Computed values

Within DFT (PBE), rutile hafnium dioxide (-3% equibiaxial strain in (001)) (remark: without LO-TO splitting) is found to have a highest phonon wavenumber at q = 0 (without LO–TO splitting) of 825 cm⁻¹. Experiment gives unstrained HfO2 (P21/c) a highest zone-centre phonon of 773 cm⁻¹ (Raman scattering).

Within DFT (PBE), GaInNSb in P3m1 (remark: without LO-TO splitting) is found to have a highest phonon wavenumber at q = 0 (without LO–TO splitting) of 644 cm⁻¹.